{"compound": "Ta", "space_group": "Im-3m", "method": "CHGNet 0.3.0 (machine-learned potential)", "longitudinal speed of sound in a polycrystal [km/s]": 3.755, "transverse speed of sound in a polycrystal [km/s]": 1.282, "elastic Debye temperature [K]": 164.6, "expt.": "longitudinal speed of sound = 4240 m/s (bcc (A2)), transverse speed of sound = 2.09 km/s, Debye temperature = 240 K (compiled low-temperature limit)"}
{"compound": "AgAl₅Te₈", "space_group": "F-43m", "method": "PET-MAD-S 1.6 (machine-learned potential)", "longitudinal speed of sound in a polycrystal [km/s]": 3.918, "transverse speed of sound in a polycrystal [km/s]": 1.922, "elastic Debye temperature [K]": 210.8}